PBE+U run on YLu3Fe4O12 (Pm, No. 6) finished: largest spin moment on one atom = 4.230 μB
r2SCAN run on Pb2HfTiO6 (I4mm), at 5 GPa (remark: doubtful) finished: mean electron effective mass = 0.91 electron masses
PBEsol run on Sc5InAlN7 (Cm), -2.4% biaxial strain in the (001) plane, other dimensions held finished: hole mass (harmonic mean over directions) = 0.550 m_e, energy relative to the unstrained cell = 22.41 meV/atom, mean in-plane stress, positive in tension = -14.03 GPa
PBEsol run on Sr3CoIrO6 (R-3c), +3% biaxial strain in the (0001) plane finished: strain normal to the (0001) plane = -1.623 %
SevenNet-l3i5+D3(BJ) (machine-learned potential) run on Y3InN4 (R-3m, No. 166) finished: formation energy = -1.39 eV per atom
SCAN run on SrBaHf2O6 (Fm-3m) finished: volume = 14.0 Å³ per atom
PBEsol run on La2Mn3Ir3Ge4 (P2/m, No. 10), (001) biaxial strain, ε = -0.75% finished: lattice constant a = 5.423 Å, lattice constant b = 7.616 Å, lattice constant c = 5.510 Å, density = 10.88 g/cm³, mean distance to the nearest neighbour = 2.577 Å, shortest distance from Ge to its first shell of neighbours = 2.426 Å
PBEsol run on ZnSiO3 (zinc metasilicate) (Cm, No. 8), uniaxial strain ε = -2% along [001] finished: longest distance from Si to its first shell of neighbours = 1.856 Å, mean transverse strain = 1.248 %
vdW-DF-cx run on AlCu (P4/mmm, No. 123), (001) biaxial strain, ε = +0.75% finished: volume = 13.4 Å³ per atom [experiment: unstrained AlCu (C2/m): volume = 14.03 Å³/atom (diffraction)]
SCAN run on δ′-NbN (P63/mmc) finished: volume = 10.6 Å³ per atom [experiment: volume = 10.55 Å³/atom (diffraction)]
LDA run on W2MoC2Si (Amm2), +2.25% shear strain between [001] and [010] finished: density of states within about 0.2 eV of the Fermi level = 0.417 states/eV per atom, energy relative to the unstrained cell = 0.755 meV/atom, shear stress = 0.914 GPa
LDA run on K2BiAsSnS6 (P3), +1% biaxial strain in the (0001) plane finished: theoretical smallest direct gap = 1.633 eV
SevenNet-l3i5+D3(BJ) (machine-learned potential) run on ordered Sc0.5In0.5N (C2/m, No. 12) finished: lowest optical phonon at the zone centre (negative if imaginary) = 109.1 cm⁻¹
PBEsol run on GaAl2Sb3 (P3m1), +1.6% biaxial strain in the (10-10) plane (remark: without LO-TO splitting) finished: highest zone-center phonon frequency = 313 cm⁻¹
PBE run on 2H-silver gallium oxide (P63/mmc, No. 194) finished: volume = 12.5 Å³ per atom [experiment: AgGaO2 (Pna21): volume = 13.59 Å³/atom (293 K, diffraction)]
HSE06@PBE run on ReO3-type aluminum fluoride, (001) biaxial strain, ε = -2% finished: theoretical band gap = 10.32 eV [experiment: unstrained AlF3 (R-3c): band gap = 11.0 eV (approximate value)]
PBE run on TiSn (P-3m1, No. 164) finished: density = 5.671 g/cm³, mean distance to the nearest neighbour = 2.769 Å, lattice constant a = 4.409 Å, lattice constant c = 5.795 Å, mean distance from the Ti site to its 4 nearest neighbours = 2.850 Å
PBE run on HfZrTi2Si8 (Cm, No. 8), (001) biaxial strain, ε_∥ = +2.4%, ε_⊥ = 0 finished: mean distance to the nearest neighbour = 2.588 Å, shortest distance from Si to its first shell of neighbours = 2.442 Å, longest distance from Si to its first shell of neighbours = 3.163 Å
PBEsol run on BaPbZr2O6 (Pmm2, No. 25) finished: volume = 14.5 Å³ per atom
GLLB-SC run on Ba2CaAs2 (Cmc21), +3.6% biaxial strain in the (001) plane, other dimensions held finished: theoretical smallest direct gap = 2.472 eV
optB88-vdW run on GeTi2O6 (C222, No. 21) (remark: doubtful: it includes the strain energy of another functional's geometry) finished: formation energy = -2.68 eV per atom
AM05 run on NaSbF6 (Fm-3m) finished: theoretical band gap = 4.44 eV
HSEsol run on Y2ScInN4 (Cm, No. 8) finished: theoretical band gap = 1.93 eV
r2SCAN run on PbZnTe2 (R-3m, No. 166), 2 GPa finished: theoretical band gap = 0.00 eV